First-principles data

With DFT (PBEsol), we obtain for ordered Sc0.5In0.25Al0.25N (space group Pm, #6) (+2% uniaxial strain along [010]) a strain energy E_s of 2.071 meV/atom and a σ (uniaxial, tension positive) of 2.345 GPa.
With DFT (r2SCAN), we obtain for Nb1 O6 Pb2 Ti1 (space group P4/mmm, #123) (remark: without LO-TO splitting) an ω_max(Γ) of 617 cm⁻¹.
With PET-OMat-S (machine-learned potential), we obtain for Au10 Co1 Ni1 (space group I4/mmm, #139) (remark: not the ground state) a volume of 16.8 Å³/atom.
With DFT-LDA, we obtain for HfZrS3Te (space group Cm) (+1.5% biaxial strain in the (100) plane, other dimensions held) (remark: doubtful: the gap is so narrow that the bands may be crossed or inverted) a calculated E_g (direct) of 0.197 eV.
With MACE-MPA-0 (machine-learned potential), we obtain for C3 Ge4 Pb1 (space group P3m1, #156) a C44 of 18.66 GPa, a ν (Hill average) of 0.327, a longitudinal sound speed in the polycrystalline material of 3.812 km s⁻¹, a transverse sound velocity v_t of the polycrystalline aggregate of 1.934 km s⁻¹ and a Debye characteristic temperature from elastic data of 252.3 K.
Calculations on nickel perrhenate (space group P-3m1, #164) (+3% biaxial strain in the (0001) plane) with evGW@r2SCAN yield a calculated VBM–CBM gap of 6.34 eV.
With BEEF-vdW, we obtain for ordered Cd0.2Hg0.6Zn0.2S (space group R3m, #160) (remark: without LO-TO splitting) an ω_max(Γ) of 300 cm⁻¹.
Calculations on Br2 Cd3 Cl1 P1 (space group Pm, #6) with hybrid DFT (HSE06) yield a calculated E_g (direct) of 2.155 eV.
Calculations on PtTe (space group R-3m) with optB88-vdW yield a lowest optical-branch frequency at the BZ center (negative for an imaginary mode) of 85.01 cm⁻¹.
With r2SCAN+rVV10, we obtain for Ni1 Rh1 Zr6 (space group Pm-3, #200) a volume of 19.5 Å³/atom.
With vdW-DF3-opt1, we obtain for P4 Ti1 (space group C2/m, #12) (on the lattice of VP4) a DOS within ~0.2 eV of E_F of 0.406 states/eV per atom.
With DFT (r2SCAN), we obtain for Ru1 Si2 Zr1 (space group R-3m, #166) a formation energy from the elements of -0.72 eV per atom.
With DD-r2SCANH, we obtain for ordered Mg0.25Zn0.75Te (space group P-4m2, #115) a calculated VBM–CBM gap of 2.78 eV. When Mg0.25Zn0.75Te (alloy, F-43m) is measured, the band gap is 2.4 eV (UV-vis-NIR transmittance).
With HSE06+BSE, we obtain for C1 N4 Si2 (space group Aea2, #41) an E_b^exc of the direct-exciton ground state of 1.514 eV and a refractive index at 589 nm including excitonic effects of 1.900.
Calculations on Gd3 In3 Pd5 Rh1 (space group Imm2, #44) with DFT (PBEsol) yield a net magnetization of 1.79 μ_B/atom.
Calculations on Hf1 Ni1 P1 (space group P-6m2, #187) (+2.4% biaxial strain in the (0001) plane) with r2SCAN+SOC yield a calculated VBM–CBM gap of 0.00 eV.